- hexagonal C1 In1 V2 (No. 194), +3% biaxial strain in the (0001) plane: DFT (r2SCAN) average DOS within approximately ±0.2 eV of the Fermi level 0.728 states/eV per atom, strain-induced change in total energy 16.83 meV/atom, average in-plane stress (tensile positive) 5.699 GPa
- monoclinic Ca2 Ge3 H2 Zn1 (No. 6): DFT (PBEsol) average DOS within approximately ±0.2 eV of the Fermi level 0.036 states/eV per atom
- hexagonal C1 N1 Ru1 V1 (No. 186): DFT (PBEsol) average DOS within approximately ±0.2 eV of the Fermi level 0.645 states/eV per atom
- trigonal ordered PbGe0.5Sn0.5 (No. 156): DFT (PBE) average DOS within approximately ±0.2 eV of the Fermi level 0.582 states/eV per atom, average electron speed at the Fermi level 7.315 10⁵ m/s
- trigonal ditungsten nitride (No. 164): RPBE average DOS within approximately ±0.2 eV of the Fermi level 0.669 states/eV per atom, average electron speed at the Fermi level 4.514 10⁵ m/s
- tetragonal La2 Ni1 Sb4 Zn1 (No. 115): DFT (PBE) average DOS within approximately ±0.2 eV of the Fermi level 0.360 states/eV per atom
- orthorhombic C1 N1 Ta1 V1 (No. 25), -0.75% uniaxial strain along [100]: PBE+rVV10L average DOS within approximately ±0.2 eV of the Fermi level 0.668 states/eV per atom
- orthorhombic C3 Ge1 Si4 (No. 38), +1% uniaxial strain along [001]: DFT (PBEsol) average DOS within approximately ±0.2 eV of the Fermi level 0.114 states/eV per atom, strain-induced change in total energy 0.660 meV/atom, uniaxial stress (tension positive) 2.120 GPa
- Ga2PAs (R-3m), on the lattice of Al2PAs: DFT-LDA average DOS within approximately ±0.2 eV of the Fermi level 0.454 states/eV per atom, average electron speed at the Fermi level 8.477 10⁵ m/s
- monoclinic Co1 Ni2 Ru1 (No. 12): DFT-LDA (remark: doubtful) average DOS within approximately ±0.2 eV of the Fermi level 1.602 states/eV per atom
- WC-type niobium nitride (No. 187), +1.5% biaxial strain in the (11-20) plane, other dimensions held: revPBE+SOC average DOS within approximately ±0.2 eV of the Fermi level 0.102 states/eV per atom
- orthorhombic Co1 Pd1 Ru1 Si6 (No. 44): AM05 average DOS within approximately ±0.2 eV of the Fermi level 0.206 states/eV per atom
- rhombohedral C1 Mg1 Pb1 Se1 (No. 160): DFT (PBEsol) average DOS within approximately ±0.2 eV of the Fermi level 0.264 states/eV per atom, average electron speed at the Fermi level 2.686 10⁵ m/s
- cubic Co1 Eu3 O4 (No. 221): DFT (r2SCAN) average DOS within approximately ±0.2 eV of the Fermi level 1.200 states/eV per atom, spin polarization ratio near the Fermi energy 82.59 %, largest local spin magnetic moment μ_spin 6.470 μB
- tetragonal ordered Ta0.5Nb0.5Ru (No. 139), at 10 GPa: LAK average DOS within approximately ±0.2 eV of the Fermi level 0.978 states/eV per atom, average electron speed at the Fermi level 4.306 10⁵ m/s
- tetragonal Al1 Bi2 I2 Pd3 (No. 119), at 3 GPa: PBE+D3(BJ) average DOS within approximately ±0.2 eV of the Fermi level 0.352 states/eV per atom
- tetragonal Lu1 O6 Ti2 Y1 (No. 123), on the lattice of LuYAl2O6: DFT (PBE) average DOS within approximately ±0.2 eV of the Fermi level 0.319 states/eV per atom
- rhombohedral ordered Hf0.75Zr0.25C (No. 166), -0.75% uniaxial strain along [0001]: DFT (PBE) average DOS within approximately ±0.2 eV of the Fermi level 0.141 states/eV per atom, strain-induced change in total energy 0.949 meV/atom, uniaxial stress (tension positive) -3.038 GPa
- zirconium ditelluride, nanosheet, -1.5% biaxial strain in its plane: DFT (PBE) average DOS within approximately ±0.2 eV of the Fermi level 0.361 states/eV per atom
- fcc silver, at 2 GPa: optB88-vdW average DOS within approximately ±0.2 eV of the Fermi level 0.271 states/eV per atom, average electron speed at the Fermi level 14.17 10⁵ m/s
- monoclinic Pt1 Ru2 (No. 12), +4.5% shear strain between [001] and [010]: DFT (r2SCAN) average DOS within approximately ±0.2 eV of the Fermi level 0.914 states/eV per atom, strain-induced change in total energy 12.10 meV/atom, shear component of the stress tensor 6.103 GPa
- rhombohedral ordered Zr0.5Ti0.5N (No. 166), +2% biaxial strain in the (0001) plane: DFT-LDA average DOS within approximately ±0.2 eV of the Fermi level 0.390 states/eV per atom, strain-induced change in total energy 11.81 meV/atom, average in-plane stress (tensile positive) 9.209 GPa
- AlCo (Pm-3m), on the lattice of TiCo: DFT (PBE) average DOS within approximately ±0.2 eV of the Fermi level 0.562 states/eV per atom, average electron speed at the Fermi level 2.438 10⁵ m/s, G_VRH 65.20 GPa, VRH Young's modulus 158.1 GPa, elastic constant C11 147.0 GPa, elastic constant C12 64.12 GPa [experiment: unstrained AlCo (B2, Pm-3m): Young's modulus 294 GPa]
- rhombohedral C5 Hf4 W1 (No. 166): DFT (r2SCAN) average DOS within approximately ±0.2 eV of the Fermi level 0.177 states/eV per atom
- Se6 Sn1 Ta1 Ti1, nanosheet: DFT (r2SCAN) average DOS within approximately ±0.2 eV of the Fermi level 0.203 states/eV per atom
- cubic diiron phosphide (No. 225): PW91 average DOS within approximately ±0.2 eV of the Fermi level 1.060 states/eV per atom, average electron speed at the Fermi level 3.440 10⁵ m/s, spin polarization ratio near the Fermi energy -60.18 %, largest local spin magnetic moment μ_spin 0.998 μB [experiment: Fe2P (P-62m): ordered moment 2.2 μB (for Fe, the largest, at the site with five P neighbours, by neutron diffraction)]
- HfSnTe3S (Pm), +1.5% shear strain between [010] and [100]: r2SCAN+D3(BJ) (remark: doubtful) average DOS within approximately ±0.2 eV of the Fermi level 0.191 states/eV per atom
- tetragonal silver cobalt oxide (No. 123), at 4 GPa: DFT (PBE) (remark: not the ground state) average DOS within approximately ±0.2 eV of the Fermi level 0.983 states/eV per atom, average electron speed at the Fermi level 2.412 10⁵ m/s, spin polarization ratio near the Fermi energy -64.35 %, largest local spin magnetic moment μ_spin 2.589 μB
- Co2Pd2SiGe (P3m1), -2.25% uniaxial strain along [0001], other dimensions held: DFT (PBEsol) average DOS within approximately ±0.2 eV of the Fermi level 0.658 states/eV per atom, strain-induced change in total energy 4.005 meV/atom, uniaxial stress (tension positive) -4.446 GPa
- cubic Ag1 Au1 Mg1 Sn1 (No. 216): PW91 average DOS within approximately ±0.2 eV of the Fermi level 0.337 states/eV per atom, average electron speed at the Fermi level 8.841 10⁵ m/s
- tetragonal Ag1 O2 (No. 136): PW91 average DOS within approximately ±0.2 eV of the Fermi level 0.444 states/eV per atom
- cubic Laves phase Au2Na, on the lattice of Au2Pb: DFT (PBE) average DOS within approximately ±0.2 eV of the Fermi level 0.251 states/eV per atom